Sc3Ir3Co3AlIn2 (space group Imm2) by PET-OMat-S (machine-learned potential) => VRH shear modulus G 69.29 GPa, VRH-averaged elastic modulus E 181.2 GPa, maximum phonon frequency at Γ (simulation cell) 302.9 cm^-1, energy of mixing ΔE_mix (reference states: ScIrCoAl and ScIrCoIn, both in space group F-43m) -1.119 meV per atom, Poisson's ratio (Hill) 0.307, speed of sound (longitudinal, polycrystalline) 4.947 km/s
In5NP4 (space group I-4) by DFT-PBEsol => lowest zone-center optical phonon frequency (negative if imaginary) 70.88 cm^-1, isotropic average of the lattice thermal conductivity tensor at 300 K 30.96 W m⁻¹ K⁻¹, basal-plane (⊥ c) lattice thermal conductivity at T = 300 K 31.46 W m⁻¹ K⁻¹, κph ∥ c at 300 K 29.96 W m⁻¹ K⁻¹, directionally averaged lattice thermal conductivity at 300 K without isotope scattering 31.11 W m⁻¹ K⁻¹
In2S3 (space group Imm2) by PBEsol+D3(BJ) => volume per atom 24 Å³/atom [lab value: In2S3 (R-3c): volume = 21.83 Å³/atom (diffraction)]
chalcopyrite MgSiAs2 (space group I-42d), +5.4% shear strain between [001] and [100] by DFT (LDA) (remark: doubtful) => average high-frequency dielectric constant 10.48, isotropically averaged refractive index n(λ → ∞) 3.237